Simulation summary

compound & space group & system & functional & remark & result & experiment \\
\hline
Rh3Zn2Al & Cmmm & neutral Zn vacancy (site 3 of 3), 36-atom cell & hybrid DFT (HSE06) & - & density of states within about 0.4 eV of the Fermi level 0.317 states/eV per atom & - \\
RhMn3Se8 & P-3m1 & - & SOGGA11 & - & density of states within about 0.4 eV of the Fermi level 0.480 states/eV per atom; spin polarisation near the Fermi level -3.30 %; largest spin moment on one atom 2.922 μB & - \\
Hf₂Se₃Te & #156 & - & HISS & - & density of states within about 0.4 eV of the Fermi level 0.072 states/eV per atom & - \\
YIrGe & #62 & neutral Ge vacancy, 24 atoms/cell & hybrid DFT (HSE06) & - & density of states within about 0.4 eV of the Fermi level 0.352 states/eV per atom & - \\
D019 Ti3Sn & P63/mmc & Pt substituting for Sn, 1 in 6 & r2SCAN+D3(BJ)+SOC & - & density of states within about 0.4 eV of the Fermi level 1.076 states/eV per atom & - \\
FeNi6Ga & P4/mmm & neutral Ga vacancy, 32-atom cell & DFT (PBEsol) & - & density of states within about 0.4 eV of the Fermi level 0.918 states/eV per atom; spin polarisation near the Fermi level -35.71 %; net spin moment of the cell 22.18 μB; largest spin moment on one atom 2.809 μB & - \\
La2Pd4GeAs3 & P-4m2 & - & N12 & - & density of states within about 0.4 eV of the Fermi level 0.470 states/eV per atom & - \\
Pt4Cu2Al9 & P3m1 & Hg substituting for Al (site 6 of 9), 1 in 27 & DFT (PBEsol) & - & density of states within about 0.4 eV of the Fermi level 0.203 states/eV per atom & - \\
AgGa₆Sn & #123 & neutral Ga on the Ag site, 32 atoms/cell & hybrid DFT (HSE06) & doubtful & density of states within about 0.4 eV of the Fermi level 0.321 states/eV per atom & - \\
W₂Mo₂GeSi₇ & #99 & neutral Ge on the Mo site (next to 10 Si), 48 atoms/cell & hybrid DFT (HSE06) & - & density of states within about 0.4 eV of the Fermi level 0.158 states/eV per atom & - \\
Ca₂PdAl₃ & #194 & - & vdW-DF3-opt2 & - & density of states within about 0.4 eV of the Fermi level 0.447 states/eV per atom & - \\
CuGe & #194 & neutral Cu vacancy, 32 atoms/cell & DFT (LDA) & - & density of states within about 0.4 eV of the Fermi level 0.328 states/eV per atom & - \\
Fe3Al4 & I4/mmm & - & hybrid DFT (HSE06) & - & density of states within about 0.4 eV of the Fermi level 0.304 states/eV per atom; spin polarisation near the Fermi level -2.79 %; largest spin moment on one atom 2.659 μB & - \\
RbMnAs & P4/nmm & - & hybrid DFT (HSE06) & - & density of states within about 0.4 eV of the Fermi level 0.237 states/eV per atom; largest spin moment on one atom 4.098 μB & ordered moment = 4.05 μB (powder, for Mn, 10.6 K, neutron diffraction) \\
Ba₂MgAu₄Zn₃ & #115 & neutral Ba vacancy, 30 atoms/cell & hybrid DFT (HSE06) & - & density of states within about 0.4 eV of the Fermi level 0.400 states/eV per atom & - \\
copper molybdate-III & #2 & - & LDA+U & not the ground state & density of states within about 0.4 eV of the Fermi level 0.010 states/eV per atom; largest spin moment on one atom 0.683 μB & - \\